[revTPSS] Si4Ge3C [P-43m] (remark: doubtful): density of states within about 0.2 eV of the Fermi level = 0.061 states/eV per atom
[GGA-PBEsol] ScAlPAs [Cc]: volume = 24 Å³ per atom
[GGA-PBE] SnSi7Ge8 [Cm], -1.2% isotropic strain within the (100) plane (remark: doubtful): mean electron mass = 0.29 electron masses
[GLLB-SC] HfZrO4 [Pmmn] (remark: doubtful): hole mass (harmonic mean over directions) = 1.621 m_e
[GGA-PBE] TaNbP2 [P-6m2]: energy of formation = -1.0 eV per atom
[rev-vdW-DF2] Y2CoAlO6 [Pmm2], same cell size and shape as Bi2CoAlO6: largest spin moment on one atom = 2.832 μB
[RPBE] PbTiO2Te [P4mm] (remark: doubtful: the gap is so narrow that the bands may be inverted): mean electron mass = 0.64 electron masses
[r²SCAN] zinc-blende gallium(III) phosphide: volume = 20 Å³ per atom [lab value: volume = 20.24 Å³/atom (diffraction)]
[r²SCAN] Na2Co5Si4O14 [P-1]: largest spin moment on one atom = 2.700 μB
[r²SCAN] RhCo [P-6m2] (remark: doubtful: it includes the strain energy of another functional's geometry): energy of formation = 0.0 eV per atom
[GGA-PBE] PbSi4C5 [R3m], -1% uniaxial strain along [0001]: mean transverse strain = 0.134 %
[MACE-MPA-0+D3(BJ) (machine-learned potential)] cubic BaTiO3 [Pm-3m], +2% biaxial strain in the (111) plane: energy relative to the unstrained cell = 11.93 meV/atom, mean in-plane stress, positive in tension = 7.157 GPa
[r²SCAN] ZrMoN2 [R-3m], under 10 GPa: density of states within about 0.2 eV of the Fermi level = 0.479 states/eV per atom, mean Fermi velocity = 5.106 10⁵ m/s
[SevenNet-l3i5 (machine-learned potential)] Ge7Si5 [P3m1]: bulk modulus = 69 GPa
[SCAN] CuSn4As3 [P-6m2] (remark: doubtful: it includes the strain energy of another functional's geometry): energy of formation = 0.2 eV per atom
[GGA-PBEsol] copper gallium disulfide (CuGaS2) [P3m1], -2% isotropic strain within the (0001) plane: volume = 18 Å³ per atom [lab value: unstrained CuGaS2 (I-42d): volume = 18.75 Å³/atom (diffraction)]
[SevenNet-l3i5+D3(BJ) (machine-learned potential)] AlB5As6 [P-6m2] (remark: without LO-TO splitting): top optical phonon = 762 cm⁻¹
[HSEsol] YIn2N3 [P-3m1]: theoretical band gap = 1.7 eV
[GGA-PBE] TbNi4Si [Cmmm], +1% (001) biaxial strain, out-of-plane dimension fixed: density of states within about 0.2 eV of the Fermi level = 1.419 states/eV per atom, spin polarisation near the Fermi level = -56.92 %, largest spin moment on one atom = 5.786 μB, energy relative to the unstrained cell = 2.704 meV/atom, mean in-plane stress, positive in tension = 3.067 GPa
[SevenNet-0 (machine-learned potential)] molybdenum monophosphide (MoP) [P-6m2], +2% (0001) biaxial strain, out-of-plane dimension fixed: energy relative to the unstrained cell = 15.38 meV/atom, mean in-plane stress, positive in tension = 8.082 GPa
[r²SCAN] LiCaGa [P-6m2], -1.6% biaxial strain in the (0001) plane: strain normal to the (0001) plane = 0.979 %
[revTPSS] ScNbPb4 [I422]: theoretical band gap = 0.0 eV
[GGA-PBEsol] TlPbI2Br [P4/mmm], under 1.5 GPa: volume = 42 Å³ per atom
[GGA-PBE] WMoN2 [P3m1], +2.4% isotropic strain within the (0001) plane: lattice constant a = 3.005 Å, lattice constant c = 18.70 Å, density = 10.48 g/cm³, mean distance to the nearest neighbour = 1.984 Å, shortest distance from Mo to its first shell of neighbours = 1.975 Å, longest distance from Mo to its first shell of neighbours = 2.067 Å